Calculated properties

formula & symmetry & system & method & result & lab value \\
\hline
orthorhombic CsAgHgS2 & Cmme & - & r²SCAN+rVV10 & splitting of the top two valence bands 0.29 eV & - \\
monoclinic NaZnPuO5 & C2/c & - & DFT (r2SCAN) & m_e* (8° from [101]) 1.6 m₀; effective electron mass in the b direction 4.7 m₀; electron effective mass along [10−1] 8.3 m₀ & - \\
trigonal NaBiCoF6 & P-31c & - & r²SCAN+U & energy separation to the next valence band of the same spin 0.00 eV & - \\
orthorhombic MgZnMoO4 & Imma & - & r²SCAN+U & electron DOS mass m_de 5.2 m₀; effective DOS N_c (T = 300 K) 3e+20 per cm³; energy of the next same-spin conduction band above the lowest conduction band 1.13 eV; hole effective mass m_h* 2.2 m₀; density of states effective mass of holes 2.3 m₀; effective DOS N_v (T = 300 K) 8.6e+19 per cm³ & - \\
rhombohedral Mg6Ga12Sn & R-3 & 119Sn Mössbauer spectrum & DFT (r2SCAN) & Sn IS vs. CaSnO3 or SnO2 2.39 mm/s; quadrupole splitting ΔE_Q of Sn 0.23 mm/s; V_zz(Sn) -2.72 ×10²¹ V/m²; asymmetry parameter of the electric field gradient at Sn 0.00 & - \\
Ti5VCo4 & P4/mmm & - & DFT (r2SCAN) & reflectivity at 450 nm 54 %; reflectivity at 550 nm 50 %; reflectivity at 633 nm 49 %; reflectivity at 650 nm 49 % & - \\
tetragonal TiCuSb & I4/mmm & - & DFT (r2SCAN) & n(Ti 3d) per atom summed over filled states 3.1; centre of gravity of the occupied Ti 3d states with respect to the Fermi energy -2.08 eV; n(Cu 3d) per atom summed over filled states 9.7; centre of gravity of the occupied Cu 3d states with respect to the Fermi energy -3.60 eV; n(Sb 5s) per atom summed over filled states 1.6; centre of gravity of the occupied Sb 5s states with respect to the Fermi energy -10.79 eV & - \\
orthorhombic BaNi2N4 & Cmmm & - & DFT (r2SCAN) & V_zz(Ba) -5.37 ×10²¹ V/m²; asymmetry parameter of the electric field gradient at Ba 0.64; magnitude of the Ba quadrupole coupling constant 30.7 MHz; highest NQR transition frequency for Ba 16.3 MHz; V_zz(Ni) 2.86 ×10²¹ V/m²; asymmetry parameter of the electric field gradient at Ni 0.65 & - \\
cubic Cs6RaCl8 & Fm-3m & - & r²SCAN+rVV10 & average Bader charge of Cs 0.86 e; average Bader charge of Ra 1.62 e; average Bader charge of Cl -0.85 e & - \\
AgNiSe2 & P63/mmc & - & DFT (r2SCAN) & largest magnetic moment from the spin density integrated over an atomic sphere 0.80 μ_B; average spin splitting in the highest 1 eV of occupied states 0.005 eV; average spin splitting within 1 eV above the conduction band minimum 0.007 eV; maximal spin polarization P of the charge current 0.0 %; E(best non-AM order) − E(best AM order) -1.5 meV per magnetic atom & - \\
orthorhombic Zn(VO)2(PO4)2 & Fdd2 & - & r²SCAN+U & effective DOS N_v (T = 300 K) 8.9e+20 per cm³; energy separation to the next valence band of the same spin 0.00 eV; energy separation between the spin-up and spin-down valence-band maxima 1.33 eV & - \\
NbAs & Cmcm & - & DFT (r2SCAN) & reflectivity at 450 nm 47 %; reflectivity at 550 nm 51 %; reflectivity at 633 nm 52 %; reflectivity at 650 nm 53 % & - \\
CdVO3 & Pnma & - & r²SCAN+U & T_C 33 K; MFA critical temperature T_c 65 K; Curie-Weiss temperature θ_CW 65 K; bandwidth of the spin-wave dispersion 59 meV; D_sw 50 meV Å²; exchange stiffness parameter 0.30 pJ/m & Curie temperature 24 K, Curie-Weiss temperature 46 K (from the magnetic susceptibility, on a polycrystal) \\
hexagonal Ca6NiSb2 & P-62m & - & r²SCAN+rVV10 & bulk modulus B_0 39 GPa & - \\
hexagonal PaFeCoH6 & P-6m2 & - & DFT (r2SCAN) & theoretical fundamental gap including spin–orbit effects 0.00 eV & - \\
tetragonal Y4SbTe3 & I4/mmm & - & r²SCAN+rVV10 & ρλ product along the least favorable axis 23.8 ×10⁻¹⁶ Ω m² & - \\
rhombohedral SrRh2PdGa4 & R-3m & - & DFT (r2SCAN) & interband contribution to ε_2 at 0.5 eV 46; interband contribution to ε_2 at 0.75 eV 33; interband contribution to ε_2 at 1 eV 38; interband contribution to ε_2 at 1.25 eV 24; interband contribution to ε_2 at 1.5 eV 21; interband contribution to ε_2 at 2 eV 13 & - \\
tetragonal CdBe4Te5 & I-4m2 & - & r²SCAN+rVV10 shifted to the HSE06 gap & ordinary refractive index at 589 nm 2.81; refractive index n in the crystallographic c direction at λ = 589 nm 2.86 & - \\
triclinic C7H7NO3 & P-1 & - & r²SCAN+rVV10 & elastic tensor component C45 -9.1 GPa; elastic tensor component C46 0.8 GPa; elastic tensor component C56 -3.2 GPa & - \\
orthorhombic Sr6In2Ga & Fmmm & - & DFT (r2SCAN) & interband contribution to ε_2 at 3 eV 4.1; interband contribution to ε_2 at 5 eV 3.3 & - \\
IrGa3 & Imm2 & - & DFT (r2SCAN) & enthalpy of formation -0.33 eV per atom & IrGa3 (P42/mnm): formation enthalpy -165 kJ/mol (298 K, direct synthesis calorimetry) \\
tetragonal GaGe2Bi & I-42d & - & r²SCAN+rVV10 & V_zz(Ga) -1.21 ×10²¹ V/m²; asymmetry parameter of the electric field gradient at Ga 0.00; magnitude of the Ga quadrupole coupling constant 4.99 MHz; highest NQR transition frequency for Ga 2.50 MHz; V_zz(Ge) -15.1 ×10²¹ V/m²; asymmetry parameter of the electric field gradient at Ge 0.54 & - \\
CaLa3Pd8 & R3m & - & DFT (r2SCAN) & interband contribution to ε_2 at 3 eV 17; interband contribution to ε_2 at 5 eV 8.5 & - \\
monoclinic Rb2Cd2TeO6 & C2/m & - & r²SCAN with spin–orbit coupling & hole-band spin splitting 0.00 meV; valence-band spin-splitting strength α_v 0.00 eV Å; spin splitting Δ_CB 0.00 meV; spin-splitting coefficient α for conduction electrons 0.00 eV Å & - \\
monoclinic Bi2ZnF8 & C2/m & - & DFT (r2SCAN) & bulk modulus B_0 70 GPa & - \\
hexagonal BaAg6Al4 & P-6m2 & - & DFT (r2SCAN) & ω_p 5.17 eV; rms band velocity at the Fermi level 7.02 ×10⁵ m/s; product of electrical resistivity ρ and carrier mean free path λ 14.1 ×10⁻¹⁶ Ω m²; minimum unscreened plasma frequency 4.65 eV; maximum plasma frequency 6.07 eV; product of resistivity and electron mean free path along the most favourable axis 10.6 ×10⁻¹⁶ Ω m² & - \\
tetragonal Nd2Mo2O7 & I4_1/a & - & r²SCAN+U & electron DOS mass m_de 1.1 m₀; effective DOS N_c (T = 300 K) 2.8e+19 per cm³; energy of the next same-spin conduction band above the lowest conduction band 0.44 eV; energy of the opposite-spin conduction band minimum above the CBM 1.33 eV; hole effective mass m_h* 1.8 m₀; density of states effective mass of holes 3.7 m₀ & - \\
YPtZn & P-62m & - & DFT (r2SCAN) & average volume per atom 19.5 Å^3/atom & - \\
orthorhombic C2H7N7 & Pnma & - & r²SCAN+rVV10 shifted to the HSE06 gap & lowest photon energy with direct absorption coefficient α_dir ≥ 1 μm⁻¹ 6.34 eV; theoretical excess of the optical onset over the energy gap 0.00 eV; lowest photon energy with direct absorption coefficient α_dir ≥ 10 μm⁻¹ 6.44 eV; absorption coefficient at 589 nm from direct transitions 0.00 per μm; ideal solar cell efficiency for a 0.5 μm thick absorber with direct absorption only 0.0 % & - \\
orthorhombic Sr4GaRuO8 & Cmmm & - & DFT (r2SCAN) & linear pressure coefficient of E_g -2.1 meV/GPa; theoretical volumetric deformation potential of the energy gap 0.27 eV; theoretical slope of the minimum direct gap vs. ln(V/V_0) 0.16 eV; d ln M/d ln V 0.12; bulk modulus 129 GPa & - \\
orthorhombic La2Ir2Al & Immm & - & DFT (r2SCAN) & n(La 5d) per atom summed over filled states 2.1; centre of gravity of the occupied La 5d states with respect to the Fermi energy -2.63 eV; n(La 4f) per atom summed over filled states 0.2; centre of gravity of the occupied La 4f states with respect to the Fermi energy -2.06 eV; n(Ir 5d) per atom summed over filled states 8.1; centre of gravity of the occupied Ir 5d states with respect to the Fermi energy -2.63 eV & - \\
Zr3Pd4P3 & Pnma & - & DFT (r2SCAN) & interband contribution to ε_2 at 0.5 eV 40; interband contribution to ε_2 at 0.75 eV 32; interband contribution to ε_2 at 1 eV 28; interband contribution to ε_2 at 1.25 eV 24; interband contribution to ε_2 at 1.5 eV 23; interband contribution to ε_2 at 2 eV 23 & - \\